Computed values

NiCoFe in I4mm, No. 107 by PBEsol => total DOS at the Fermi energy 1.258 states/eV per atom, ⟨vF⟩ 2.440 10⁵ m/s, spin polarisation of the electronic states near the Fermi level -71.69 %, largest on-site spin moment 2.573 Bohr magnetons
orthorhombic Cu2GeSe3 in Imm2, +1% biaxial strain in the (001) plane by PBEsol => near-Fermi-level density of states (DOS, window half-width ≈ 0.2 eV) 0.162 states/eV per atom, E_strain 0.754 meV per atom
Lu2PN in P4/mmm, No. 123 by PBE => near-Fermi-level density of states (DOS, window half-width ≈ 0.2 eV) 0.073 states/eV per atom, polycrystalline shear modulus in the Voigt-Reuss-Hill approximation 89.81 GPa, E_Hill 212.1 GPa, elastic modulus C11 224.9 GPa, elastic modulus C12 64.23 GPa, elastic modulus C13 41.21 GPa
ordered Na0.25K0.75H in Pmmm, No. 47 by PBE => formation energy per atom -0.2 eV per atom
ZrGeSi2O8 in C2/m, +0.8% biaxial strain in the (001) plane by r²SCAN => direction-averaged hole mass mh (harmonic mean) 1.522 m_0, E_strain 1.453 meV per atom, direction-averaged in-plane stress σip (positive for tension) 3.457 GPa
ordered Ge0.875Si0.125 in P3m1, No. 156, ε_biax = +1% in the (0001) plane by PET-MAD-S 1.6 (machine-learned potential) => V/N 23 Å3/atom
Bi2OsFeI2 in P2/m, No. 10, ε_biax = -1.5% in the (100) plane by SevenNet-0 (machine-learned potential) => E_strain 1.187 meV per atom, direction-averaged in-plane stress σip (positive for tension) -0.475 GPa
SrPbZrHfO6 in I-4, on the lattice of SrPbZrTiO6 by HSE06 => calculated energy gap 4.6 eV
zinc-blende Sn0.5Ge0.5 by PBEsol => K0 52 GPa
InGa2As2Sb in P3m1 by PBE+D3(BJ) (remark: doubtful: it includes the strain energy of another functional's geometry) => formation energy per atom -0.2 eV per atom
ZnCu2Li in P4/mmm, No. 123 by LDA (remark: without LO-TO splitting) => maximum zone-center phonon frequency (no LO-TO splitting) 503 1/cm
Sn6Ni3Co3Mg in Cmm2, No. 35, ε_biax = -0.8% in the (001) plane by PBEsol => unit-cell parameter a 5.254 Å, b 9.087 Å, c lattice constant 8.485 Å, mass density 8.932 g/cm3, average nearest-neighbor distance ⟨dNN⟩ 2.630 Å, shortest Ni nearest-neighbour distance 2.591 Å
cubic perovskite yttrium orthoaluminate in Pm-3m, No. 221 by PBE => K0 201 GPa; vs experiment: YAlO3 (Pnma): bulk modulus = 204 GPa (room-temperature measured value quoted from Poirier)
wurtzite InN in P63mc, -3.6% biaxial strain in the (11-20) plane by GFN1-xTB (tight binding) => E_strain 18.51 meV per atom, direction-averaged in-plane stress σip (positive for tension) -4.807 GPa
ordered W0.5Mo0.5O3 in P21, No. 4 by HSE06@PBE => calculated energy gap 2.8 eV
NbWS3Se in Pm, No. 6 by PBE+D3(BJ) => formation energy per atom -1.0 eV per atom